First-principles data

According to WC, the (110) surface of PtPdCo2 (Pmmm) (4.4 Å film) has a work function of 5.22 eV.
At the PET-MAD-S 1.6 (machine-learned potential) level, zinc-blende InSb (F-43m) shows a volume of 35.0 Å³ per atom. Experimentally, it has a volume of 33.98 Å³/atom (diffraction).
According to DFT-PBE, a neutral Cd-on-Te antisite (next to 3 Cd and 1 Zn) in CdZnTe2 (R3m) (28-atom cell) has a theoretical widest gap near the Fermi level of 0.972 eV and a theoretical gap between filled and empty levels of 0.000 eV.
According to PW91, a B_N center in rock-salt zirconium mononitride (12.5% B) (remark: doubtful) has a density of states within about 0.4 eV of the Fermi level of 0.305 states/eV per atom.
At the PBE+D3 level, Ba₂ZnN₂ (Immm, orthorhombic) (under -1% of biaxial strain in the (100) plane) shows a theoretical widest gap near the Fermi level of 0.337 eV and a theoretical gap between filled and empty levels of 0.337 eV.
According to DFT-PBE, Bi₃Sb (Fm-3m, cubic) has a theoretical band gap of 0.00 eV.
According to PBE+D3(BJ), a neutral Vac_S center (next to 3 Sn) in SnPt₃S₂Se₆ (P3m1, trigonal) (36-atom cell) (remark: doubtful: it relaxed to a cell whose proportions differ from the given one's by over 8%) has a density of states within about 0.4 eV of the Fermi level of 0.184 states/eV per atom.
At the DFT-PBEsol level, HfTiSi₄ (F222, orthorhombic) shows a density of states within about 0.2 eV of the Fermi level of 0.340 states/eV per atom.
At the DFT-PBE level, a (10-10)-cut slab of CrFe₂ (about 10 Å thick ({211} on the underlying cubic axes), with Ru for the outermost Fe) (remark: doubtful) shows a density of states within about 0.2 eV of the Fermi level of 1.053 states/eV per atom, a spin polarisation near the Fermi level of -4.82 % and a largest spin moment on one atom of 2.052 μB.
At the DFT (LDA) level, CoAg (R-3m, rhombohedral) shows a net moment of 0.85 μB per atom.
At the DFT (LDA) level, a two-dimensional structure of MgZnCl₄ (C2/m, monoclinic) (4 layers) shows an electron affinity of 3.90 eV.
At the PET-OMAD-S (machine-learned potential) level, InGa3PSb3 (R3m) shows a volume of 27.6 Å³ per atom.
At the DFT-PBEsol level, the (001) PdSeS surface (P2₁/c, monoclinic) (5.8 Å film) shows a mean distance to the nearest neighbour of 2.261 Å, a distance between the film's outermost nuclei of 4.759 Å and a shortest distance between two atoms of 2.107 Å.
At the DFT-PBE level, RuPd₂NiSi₈ (Cm, monoclinic) shows a volume of 15.4 Å³ per atom.
According to DFT-PBEsol, the (100) NiZnAl₄ surface (I422, tetragonal) (9.1 Å film) has a work function of 4.18 eV.
At the DFT-PBE level, the (101) θ-Al₂Cu surface (I4/mcm, tetragonal) (3.8 Å film) shows a work function of 4.43 eV.